Simulation summary

When zinc blende AlSb (-3% uniaxial strain along [111]) is calculated with DFT-PBEsol, the computed bandgap is 0.70 eV. Experiment gives unstrained AlSb (F-43m) a band gap of 1.6 eV.

When SnGe$_{2}$C$_{3}$ in Cc (Cc order) is calculated with DFT-PBEsol, the density is 6.323 g/cm^3, the nearest-neighbor distance averaged over all atoms is 2.003 Å, the a-axis lattice constant is 5.777 Å, the cell length b is 10.02 Å, the cell length c is 5.765 Å and the β (conventional cell) is 109.2 degrees.

When a sheet of TaSnTe4 is calculated with DFT-PBE, the lowest zone-center optical phonon frequency (negative if imaginary) is 14.47 cm^-1.

When NiO in P4$_{2}$/mmc is calculated with PET-OMat-S (machine-learned potential), the VRH shear modulus G is 33.15 GPa, the VRH-averaged elastic modulus E is 92.23 GPa, the c$_{11}$ is 266.5 GPa, the c$_{12}$ is 54.79 GPa, the c$_{13}$ is 75.57 GPa and the c$_{33}$ is 339.9 GPa. As measured, NiO (Fm-3m) has a shear modulus of 90.77 GPa (single crystal, 298 K) and a Young's modulus of 231.9 GPa (single crystal, 298 K).

We ran r2SCAN+D3(BJ) on LiMg$_{2}$Ag in Fm-3m and found that its c$_{44}$ is 48.85 GPa, its polycrystalline Poisson's ratio ν (Hill average) is 0.250, its polycrystalline P-wave velocity is 4.938 km s⁻¹, its transverse elastic wave velocity in the polycrystal is 2.850 km s⁻¹ and its Debye temperature from elastic constants is 360.7 K.

When CaGaGeH in P3m1 (+2% biaxial strain in the (0001) plane) is calculated with DFT (r2SCAN), the atomic volume is 18.1 Å³ per atom. As measured, unstrained CaGaGeH (P3m1) has a volume of 17.90 Å³/atom (diffraction).

We ran HSE06@PBE on Pb$_{2}$HfSnO$_{6}$ in Pmm2 (+1% biaxial strain in the (010) plane) and found that its computed lowest direct band-gap energy E$_{dir}$ is 3.920 eV.

When InAl3Sb4 in R3m (on the lattice of InGa3Sb4) is calculated with PET-OMat-S (machine-learned potential), the lowest zone-center optical phonon frequency (negative if imaginary) is 31.06 cm^-1.

We ran optB88-vdW on ordered Hf$_{0.25}$Ti$_{0.75}$Si$_{2}$ in Amm2 and found that its electronic density of states near the Fermi level (within about 0.4 eV) is 0.293 states/eV per atom.

When ordered Ga$_{0.5}$Al$_{0.5}$Sb$_{0.75}$As$_{0.25}$ in R3m is calculated with MACE-MPA-0 (machine-learned potential), the formation enthalpy is -0.20 eV/atom.

We ran DFT-PBEsol on PtPdSi$_{2}$ in P2$_{1}$/m (-3% biaxial strain in the (010) plane) and found that its atomic volume is 14.4 Å³ per atom.

When GeSi$_{3}$C$_{3}$Sn in P3m1 (+3% biaxial strain in the (0001) plane, other dimensions held) is calculated with AM05, the electronic density of states near the Fermi level (within about 0.2 eV) is 0.117 states/eV per atom.

We ran PBE+U on Mn$_{2}$Sn$_{2}$O$_{7}$ in Fd-3m and found that its atomic volume is 12.2 Å³ per atom.

When AgAlSSe in Cc is calculated with DFT-PBE, the effective mass of electrons is 0.17 m₀.

When BaB2CrO6 in R-3 is calculated with PBE+U, the largest local magnetic moment (spin contribution) is 2.620 μB.

We ran DFT-PBEsol on InAl$_{5}$P$_{6}$ in P3m1 and found that its bulk modulus is 83 GPa.